DFT results

When Si_Ge in thortveitite-type In2Ge2O7 (1 out of 6) is calculated with r²SCAN+D3(BJ)-ATM, the calculated widest gap near the Fermi level is 2.959 eV and the calculated gap between filled and empty levels is 2.959 eV. Measurements on undoped In2Ge2O7 (C2/m) find a band gap of 4.43 eV.

When Pd_Sn in Sr2SnO4 (strontium tin oxide) (space group Cmce, orthorhombic) (1 out of 4) is calculated with HSE06, the calculated widest gap near the Fermi level is 3.421 eV and the calculated gap between filled and empty levels is 3.421 eV. In the lab, undoped Sr2SnO4 (Cmce) shows an optical gap of 4.6 eV (roughly, at an unstated temperature, by optical absorption).

When V_Te (q = 0) in Rb2TeN2 (space group C2/c, monoclinic) (supercell size: 30 atoms) is calculated with HSE06, the calculated widest gap near the Fermi level is 2.045 eV, the calculated gap between filled and empty levels is 0.279 eV, the net spin moment of the cell is 2 μB and the largest spin moment on one atom is 0.098 μB.

When Ga_i (q = 0) in In2Ga4N5As (space group P3, trigonal) (supercell size: 36 atoms) is calculated with HSE06, the calculated widest gap near the Fermi level is 0.450 eV and the calculated gap between filled and empty levels is 0.000 eV.